Computed values

Ti(Cu) in 3R-copper indium oxide (substitution level 1/7) was studied in SOGGA, where its substitution energy equals -0.63 eV. Within DFT (r2SCAN), a (110) slab of tetragonal PtNi4 in I4/m (thickness t = 4.0 Å) is found to have a work function of 4.28 eV. Within DFT (LDA), a (100) slab of tetragonal LaPdNiSb2 in P4/nmm (thickness t = 4.6 Å) is found to have a density of states within about 0.2 eV of the Fermi level of 0.574 states/eV per atom. A neutral Se interstitial in Cd5SSeTe3 in Cm (30-atom cell) was studied in DFT-PBEsol, where its calculated widest gap near the Fermi level equals 0.343 eV and its calculated gap between filled and empty levels equals 0.343 eV. A (100) slab of tetragonal DyAgTe2 in P-421m (thickness t = 3.5 Å) was studied in DFT-PBEsol, where its mean distance to the nearest neighbour equals 2.715 Å, its distance between the film's outermost nuclei equals 2.911 Å and its shortest distance between two atoms equals 2.599 Å. The (110) surface of WFePt2 in P4/mmm (3.8 Å film) was studied in HSEsol (remark: doubtful: it includes the strain energy of another functional's geometry), where its surface energy equals 2.72 J/m2. tetragonal Nb2Mo in I4/mmm was studied in MACE-MPA-0 (machine-learned potential) (remark: without LO-TO splitting), where its top optical phonon equals 222 cm-1. Zr8C4N3O in R-3m was studied in DFT (r2SCAN), where its density of states within about 0.4 eV of the Fermi level equals 0.256 states/eV per atom. triclinic RbLiH2Br3Cl in P1 was studied in PET-MAD-S 1.6 (machine-learned potential), where its volume equals 26.5 Å³/atom. L12-ordered Au3Cu was studied in DFT (LDA), where its density of states within about 0.4 eV of the Fermi level equals 0.298 states/eV per atom. Within hybrid DFT (HSE06), the (11-20) surface of CsLiSnCl6 in P312 (6.5 Å film) is found to have an electron affinity of 3.80 eV. hexagonal Ho2Fe6BC3 in P-6m2 was studied in DFT (r2SCAN) (remark: doubtful: it relaxed to a cell whose proportions differ from the given one's by over 8%), where its energy of formation equals 0.02 eV/atom. As substituting for Ta in TaPd in P4/nmm (1 in 16) was studied in DFT (r2SCAN), where its lattice constant a equals 3.272 Å, its lattice constant c equals 6.086 Å, its mean distance from the doped site to its 14 nearest neighbours equals 2.960 Å and its change in volume per atom equals -0.621 %. F(O) (site 2 of 4) in monoclinic Ba2MnO3 in C2/c (substitution level 1/12) was studied in DFT (r2SCAN) (remark: not the ground state), where its net spin moment of the cell equals 19 μB and its largest spin moment on one atom equals 3.996 μB. A (010) slab of monoclinic LuYO4 in Cm (thickness t = 7.3 Å) was studied in TM (remark: doubtful: the run may have ended in a false, metastable or unconverged electronic or spin state), where its calculated band gap equals 1.64 eV. The (010) surface of IrNi5 in Amm2 (7.6 Å film) was studied in DFT-PBEsol, where its net moment equals 0.60 μB/atom. A sheet of W2SeTe3 in P2/m (2 layers) was studied in rVV10, where its electron affinity equals 3.71 eV. A (11-20) slab of trigonal ordered In0.5Al0.5As in P3m1 (thickness t = 4.1 Å) was studied in DFT (r2SCAN), where its calculated smallest direct gap equals 2.293 eV. A (100) slab of tetragonal HfPd4In3 in I4/mmm (thickness t = 6.9 Å) was studied in SevenNet-0 (machine-learned potential), where its surface energy equals 0.85 J/m2. In experiments on La2GeI2 (P-3m1), the volume is 37.29 Å³/atom (diffraction). monoclinic La2GeI2 in C2/m was studied in vdW-DF-C09, where its volume equals 36.1 Å³/atom. A (100) slab of orthorhombic BaRu2O6 in Pbam (thickness t = 6.0 Å) was studied in r2SCAN+D3(BJ)-ATM, where its density of states within about 0.2 eV of the Fermi level equals 0.502 states/eV per atom. Within DFT (r2SCAN), Ni(Hf) in AlB2-type hafnium diboride (substitution level 1/8) is found to have a substitution energy of 4.68 eV. W(Se) (site 1 of 2) in 3R-gallium monoselenide (substitution level 1/14) was studied in hybrid DFT (HSE06) (remark: doubtful: it includes the strain energy of another functional's geometry), where its substitution energy equals 6.84 eV. Within PBEsol+U, triclinic Na6Np2O7N in P1 (well-separated dopants) is found to have a net spin moment of the cell of 6 μB and a largest spin moment on one atom of 2.225 μB.